First-principles data

Li3H3ICl2Br3 (Cm) | PBEsol | volume 23.3 Å³/atom
VFeB2 (Amm2), at 10 GPa | HSE06 (remark: doubtful) | volume 8.4 Å³/atom
Rh-In compound Rh2In3 (P-3m1), uniaxially strained by -1.6% along [0001] | PBEsol | volume 18.7 Å³/atom
Ti-V-W compound TiVW2 (F-43m) | PBEsol | volume 15.0 Å³/atom
SnSiS2Se2 (C2) | LDA | volume 24.8 Å³/atom
NbZr2C (niobium zirconium carbide) (Cmcm) | PBEsol | volume 16.2 Å³/atom
Zn3S2Se (Pmn21) | Stillinger-Weber (force field) | volume 20.9 Å³/atom
K2I2BrCl (P1) | HSE06 | volume 41.1 Å³/atom
Ti-Ga compound Ti3Ga (I4/mmm) | r2SCAN | volume 16.2 Å³/atom; vs experiment: Ti3Ga (P63/mmc): volume = 16.54 Å³/atom (diffraction)
calcium pyrovanadate (P-1), +1% biaxial strain parallel to (001) | SevenNet-l3i5 (machine-learned potential) | volume 14.0 Å³/atom
Ga5B3P8 (R3m) | PET-MAD-S 1.6 (machine-learned potential) | volume 16.9 Å³/atom
Sr2Mg2Pd2Sn3Ge (C2) | r2SCAN | volume 24.0 Å³/atom
Ta-Cu-In compound TaCu2In (Fm-3m) | OFR2 | volume 15.1 Å³/atom
Pd-In compound Pd3In (Pm-3m), uniaxially strained by +2% along [001] | mBEEF | volume 15.8 Å³/atom
SrMgS2 (strontium magnesium sulfide) (P4/mmm) | PBEsol+SOC | volume 22.7 Å³/atom
GaAsSSe3 (P1) | r2SCAN | volume 27.0 Å³/atom
Ti2HfSn (Cmcm) | optB88-vdW | volume 19.1 Å³/atom
BaSnTe2 (R-3m) | PBEsol | volume 36.6 Å³/atom
GeSi2 (I41/amd) | r2SCAN | volume 20.9 Å³/atom
AgTlSe2 (silver thallium selenide) (C2/m) | r2SCAN | volume 23.4 Å³/atom; vs experiment: AgTlSe2 (P-31m): volume = 28.01 Å³/atom (diffraction)
As2O2Se (I4/mmm) | PBEsol | volume 13.9 Å³/atom
Cd3Pd (I4/mmm) | PBEsol | volume 18.0 Å³/atom
Sc-Cu-Au-In compound Sc6CuAuIn4 (I4/mmm) | PBEsol | volume 20.4 Å³/atom
Ir-In compound IrIn6 (P4/mmm), -1.5% biaxial strain parallel to (110) | HISS | volume 23.3 Å³/atom
CdBeSeTe (Pmm2) | PET-OMAD-S (machine-learned potential) | volume 24.8 Å³/atom
RbCsPtF6 (P312) | PBEsol | volume 22.3 Å³/atom
CaTiPt2Ge (calcium titanium platinum germanide) (I-4m2) | r2SCAN | volume 19.0 Å³/atom
Li2BaP2 (lithium barium phosphide) (I4/mmm) | LDA | volume 18.8 Å³/atom
Y2Fe4Si3Ge (Amm2), -2.4% biaxial strain parallel to (001) | PBEsol | volume 14.4 Å³/atom
InGaScP3 (indium gallium scandium phosphide) (P63mc) | PBEsol | volume 23.7 Å³/atom
Ta-W-Al compound TaWAl2 (Pm) | PBEsol | volume 15.7 Å³/atom
Nb-Pd-Zn compound NbPd6Zn (P4/mmm) | PBEsol | volume 14.6 Å³/atom